Computed values

DFT-PBEsol run on Cu2GaAlO4 (P-3m1), +1% uniaxial strain along [0001] finished: calculated bandgap = 1.29 eV [measured: unstrained CuAl0.5Ga0.5O2 (alloy, R-3m): band gap 2.84 eV (optical absorption)]
PBE0 run on Cl2Pb (P63mc) finished: calculated bandgap = 5.20 eV [measured: Cl2Pb (orthorhombic, Pnma): band gap 4.88 eV (298 K)]
DFT-PBE run on β-BiPd, -0.5% biaxial strain in the (001) plane finished: calculated bandgap = 0.00 eV [measured: unstrained BiPd (orthorhombic, Cmc21): band gap 0 eV (a metal, no gap)]
hybrid DFT (HSE06) run on zincblende InP (F-43m) finished: calculated bandgap = 1.23 eV [measured: band gap 1.3 eV (sphalerite)]
DFT (LDA) run on AlGaPSb (Pm) finished: calculated bandgap = 0.30 eV
HSEsol run on AlHPbSi (P3m1), on the lattice of BaAlSiH finished: calculated bandgap = 0.00 eV
DFT (r2SCAN) run on TiNb2N3 (I4/mmm) finished: calculated bandgap = 0.00 eV
HSEsol run on ordered HgS0.5Se0.5 (P3m1) finished: calculated bandgap = 0.00 eV
HSE06@PBE run on ordered W0.5Mo0.5Se1.5Te0.5 (P3m1), -3% uniaxial strain along [1-100] finished: calculated bandgap = 1.10 eV
HSE06@PBE run on Au2O3 (Fdd2), at 6 GPa finished: calculated bandgap = 2.47 eV
PBE0 run on ClI2K3 (P-3m1) finished: calculated bandgap = 5.51 eV
LAK run on Sn2PbSi (Pmm2), -1.5% biaxial strain in the (001) plane finished: calculated bandgap = 0.00 eV
hybrid DFT (HSE06) run on HfMn2O6Sn (R3) finished: calculated bandgap = 3.32 eV
vdW-DF-cx run on La4N2S3 (Pnnm) finished: calculated bandgap = 1.09 eV
PBE0 run on B4N3As (P-6m2), on the lattice of B4N3P finished: calculated bandgap = 1.21 eV
DFT-PBE run on NaLiCu2O2 (Immm) (remark: doubtful: the cell isn't fully relaxed) finished: calculated bandgap = 1.46 eV
WC run on ordered Ta0.5Nb0.5N (C2), -3.6% uniaxial strain along [100] finished: calculated bandgap = 0.27 eV
DFT (LDA) run on Cs2F6FeNa (Fm-3m) finished: calculated bandgap = 1.48 eV
HSE06@PBE run on ordered Cd0.5Zn0.5F2 (I41/a) finished: calculated bandgap = 5.62 eV
DFT (r2SCAN) run on hexagonal Si2W finished: calculated bandgap = 0.15 eV [measured: Si2W (hexagonal, P6222): band gap 0.4 eV (film, from temperature dependence of resistivity, resistivity versus temperature)]
PBE0@PBE run on ordered Ge1.5Si1.5N4 (C2), +2.4% biaxial strain in the (010) plane finished: calculated bandgap = 4.63 eV
HSE06@PBE run on HgMg5S6 (P3m1) finished: calculated bandgap = 2.40 eV
TPSS run on TaLuS2 (P-6m2) finished: calculated bandgap = 0.00 eV
DFT (LDA) run on Sc3CoB2C2 (Imm2) finished: calculated bandgap = 0.00 eV
DFT (LDA) run on Hf2Se6Ti, 2D slab, -2% uniaxial strain in its plane, at right angles to a shortest lattice vector finished: calculated bandgap = 0.00 eV
hybrid DFT (HSE06) run on ordered Sc0.25In0.375Al0.375N (Cmm2), +1.5% shear strain between [100] and [001] finished: calculated bandgap = 2.62 eV
DFT-PBEsol run on InAlPSb (R3m), on the lattice of InGaPSb finished: calculated bandgap = 0.00 eV
LDA (VWN) run on MoSe4Ta, 2D slab, -2% uniaxial strain in its plane, at right angles to a shortest lattice vector finished: calculated bandgap = 0.00 eV
hybrid DFT (HSE06) run on InTe, 2D slab, on the lattice of InSe finished: calculated bandgap = 1.92 eV
hybrid DFT (HSE06) run on GaSc5N6 (Amm2), -1.5% biaxial strain in the (001) plane finished: calculated bandgap = 1.82 eV
PW91 run on ordered Sn0.5Ge0.5Se0.25Te0.75 (Cm) finished: calculated bandgap = 0.23 eV
SCAN run on GeSiV (Fdd2), -0.75% uniaxial strain along [100] finished: calculated bandgap = 0.00 eV